First-principles data

HfSTe, neutral Te vacancy in a sheet, under +2.4% of biaxial strain in its plane, 36-atom cell by GGA-PBEsol (remark: doubtful) → work function φ 4.55 eV
4H diamond (carbon) in P6_3/mmc, #194, (0001) face, 8.3 Å film, hydrogen-capped by PW91 → IP 3.62 eV
rocksalt hafnium carbide in Fm-3m, #225, Hf-site Zr, 1 in 16 by GGA-PBE → energy of substitution 0.09 eV
trigonal yttrium oxyselenide(11-20) surface in P-3m1, #164, 3.8 Å film by GGA-PBE → IP 4.91 eV
zinc-blende BP in F-43m, (110) surface, 11.3 Å film by HSE06@PBE → theoretical E_g 1.07 eV; vs experiment: bulk BP (adamantine, F-43m): band gap 2.0 eV (300 K)
monoclinic Ga3P2As(010) surface in Cm, #8, 17.5 Å film by DFT-LDA → IP 5.32 eV
trigonal CrTiSb2(10-10) surface in P-3m1, #164, 7.0 Å film by PW91 → work function φ 4.58 eV
antifluorite Li2S in Fm-3m by GGA-PBE → average volume per atom 15.4 A^3/atom; vs experiment: volume 15.62 Å³/atom (diffraction)